First-principles data

Li2NbO3 (P-1) was studied in DFT-r2SCAN, where its avg. Bader vol. (Li) equals 2.9 Å3, its avg. Bader vol. (Nb) equals 10.1 Å3 and its avg. Bader vol. (O) equals 13.5 Å3. Within r2SCAN+rVV10, SiC(110) (F-43m) on top of CoSb<sub>3</sub>(110) is found to have a work of separation of 1.70 J/m2 and an interfacial dipole energy of 0.56 eV. Within r2SCAN + SOC, tetragonal Ru<sub>5</sub>V<sub>4</sub>Nb (P4/mmm, tetragonal) is found to have a magnetic anisotropy constant K of 0.056 MJ/m³ and a magnetic anisotropy energy (MAE) of 0.024 meV per magnetic atom. Ni3Pt (Pmmn) was studied in r2SCAN + SOC, where its anisotropy field equals 16 T. monoclinic KGaP4O12 (No. 12) (temp. 300 K) was studied in DFT-r2SCAN, where its cutoff frequency for 50% of the phonon heat transport in 100 nm grains equals 70 cm⁻¹ and its cutoff frequency for 90% of the phonon heat transport in 100 nm grains equals 364 cm⁻¹. Within DFT-r2SCAN, orthorhombic AuCu<sub>3</sub>Ba<sub>2</sub> (Fmmm, orthorhombic) is found to have a principal EFG component V<sub>zz</sub> at the Au site of 24.6 ×10²¹ V/m², an Au-site field-gradient asymmetry parameter of 0.05, an Au NQCC (absolute value) of 325 MHz and a highest ν<sub>NQR</sub>(Au) of 163 MHz. Hole-type charge carriers in hexagonal AuCoS<sub>2</sub> (P6<sub>3</sub>/mmc, hexagonal) was studied in r2SCAN + SOC (remark: The undoped crystal's own electrons and holes change the coefficient by 10 μV/K or more up to 10¹⁹ per cm³ at 600 K and up to 10²⁰ at 900 K, and the second set's often at heavier doping and lower temperature too. Those values, of which some even have their sign reversed, hang on the gap, and on giving electrons and holes the same relaxation time. r2SCAN usually makes a gap too narrow. HSE06 gives these bands a gap of 1.17 eV), where its S at carrier concentration 1e+21 cm⁻³ and T = 300 K equals 54 uV/K. monoclinic Cs<sub>3</sub>Ge<sub>2</sub>H<sub>4</sub> (C2/c, monoclinic) was studied in DFT-HSE06, where its calculated minimum direct band gap equals 0.27 eV. orthorhombic ZnPt<sub>2</sub>PdSc<sub>2</sub> (Ibam, orthorhombic) was studied in DFT-r2SCAN, where its principal EFG component V<sub>zz</sub> at the Pt site equals -10.9 ×10²¹ V/m² and its Pt-site field-gradient asymmetry parameter equals 0.66. orthorhombic CdAg<sub>2</sub>GeTe<sub>2</sub>Se<sub>2</sub> (Fmm2, orthorhombic) was studied in r2SCAN+rVV10, where its RMS atomic displacement (Se, a axis, 298 K) equals 0.128 Å, its RMS atomic displacement (Se, b axis, 298 K) equals 0.168 Å and its rms displacement of Se along c at 298 K equals 0.141 Å. Within MS2, cubic Rb (Im-3m, cubic) is found to have an elastic stiffness coefficient c<sub>33</sub> of 3.2 GPa, an elastic stiffness coefficient c<sub>44</sub> of 2.1 GPa and an elastic stiffness coefficient c<sub>66</sub> of 2.1 GPa. Experimentally, it has a C44 of 1.71 GPa (cubic, single crystal, 170 K). Within r2SCAN+rVV10, monoclinic GaAuCl<sub>5</sub> (C2/c, monoclinic) is found to have a principal EFG component V<sub>zz</sub> at the Au site of 11.6 ×10²¹ V/m², an Au-site field-gradient asymmetry parameter of 0.92, an Au NQCC (absolute value) of 153 MHz and a highest ν<sub>NQR</sub>(Au) of 86.7 MHz. An Ag interstitial in amorphous Ta<sub>2</sub>O<sub>5</sub> (site-averaged, E<sub>F</sub> at VBM, μ_Ag from fcc Ag) was studied in DFT-r2SCAN (remark: the same calculation in HSE06 failed its lab check; a learned potential made the glass), where its E<sub>f</sub> (q = +3) equals -2.26 eV, its E<sub>f</sub> (q = +2) equals -2.15 eV, its E<sub>f</sub> (q = +1) equals -1.67 eV, its E<sub>f</sub> (q = 0) equals 2.15 eV and its E<sub>f</sub> (q = -1) equals 5.69 eV. A native Sn interstitial in orthorhombic SnSr<sub>2</sub> (Pnma, orthorhombic) was studied in DFT-HSE06, where its (+/0) thermodynamic transition level above the valence band edge equals 0.10 eV, its (+/0) thermodynamic transition level below the conduction band edge equals 0.49 eV, its (0/-) thermodynamic transition level above the valence band edge equals 0.48 eV, its (0/-) thermodynamic transition level below the conduction band edge equals 0.11 eV, its (-/2-) thermodynamic transition level above the valence band edge equals 0.51 eV and its (-/2-) thermodynamic transition level below the conduction band edge equals 0.08 eV. Within GW (G₀W₀@r2SCAN), hexagonal Zn<sub>2</sub>CuCa<sub>2</sub>P<sub>3</sub> (P6<sub>3</sub>/mmc, hexagonal) is found to have a calculated minimum direct band gap of 1.39 eV, a calculated electronic band gap E<sub>g</sub> with SOC included of 1.10 eV and a calculated spin-orbit-corrected direct band-gap energy of 1.37 eV. Within r2SCAN + SOC, quaternary Heusler SnCoFeTi is found to have a local orbital moment on Fe for spin quantisation along the c axis of 0.034 μ_B and a μ<sub>orb</sub> of Fe (spins ∥ a) of 0.039 μ_B. Within r2SCAN with HSE06 band edges, Nb replacing Ti in rhombohedral TiSc<sub>2</sub>CaO<sub>6</sub> (R3, rhombohedral) (remark: further charges may be stable) is found to have a (+/0) thermodynamic transition level below the conduction band edge of 0.79 eV. Within G₀W₀@PBE, trigonal Zn<sub>2</sub>CaN<sub>2</sub> (P-3m1, trigonal) (geometry: r2SCAN) is found to have a calculated band gap of 1.9 eV. Experiment gives it a band gap of 1.8 eV (trigonal P-3m1, powder, 300 K, diffuse reflectance). The 197Au nuclear gamma resonance (NGR) spectrum of orthorhombic Au<sub>2</sub>Gd<sub>4</sub>O<sub>9</sub> (Pbcn, orthorhombic) was studied in DFT-r2SCAN, where its QS(Au) equals 1.03 mm/s, its principal EFG component V<sub>zz</sub> at the Au site equals 9.57 ×10²¹ V/m² and its Au-site field-gradient asymmetry parameter equals 0.34. Interstitial H in Sr5V3O12F (P63/m) was studied in r2SCAN with HSE06 band edges (remark: further charges may be stable), where its (+/-) thermodynamic transition level above the valence band edge equals 4.15 eV and its (+/-) thermodynamic transition level below the conduction band edge equals 1.52 eV. Within G₀W₀@r2SCAN, hashemite (CrBaO<sub>4</sub>) (geometry: r2SCAN) is found to have a calculated band gap of 5.1 eV. Measurements on it find a band gap of 2.63 eV (powder, UV-visible diffuse reflectance). the TiO<sub>2</sub>(100) (rutile structure)/Tl(0001) interface was studied in r2SCAN+rVV10 (remark: this method failed a lab check: a work of adhesion's change between two substrates), where its work of separation equals 0.61 J/m2, its adhesion energy W<sub>ad</sub> (capped at twice the metal's surface energy) equals 0.61 J/m2 and its contact angle θ equals 72 °. tetragonal Ni<sub>6</sub>MnGe (P4/mmm, tetragonal) was studied in r2SCAN + SOC, where its local orbital moment on Mn for spin quantisation along the c axis equals 0.014 μ_B and its μ<sub>orb</sub> of Mn (spins ∥ a) equals 0.015 μ_B. orthorhombic OsYB<sub>4</sub> (Pbam, orthorhombic) was studied in DFT-r2SCAN, where its principal EFG component V<sub>zz</sub> at the Os site equals 7.08 ×10²¹ V/m², its Os-site field-gradient asymmetry parameter equals 0.52, its Os NQCC (absolute value) equals 147 MHz and its highest ν<sub>NQR</sub>(Os) equals 76.9 MHz.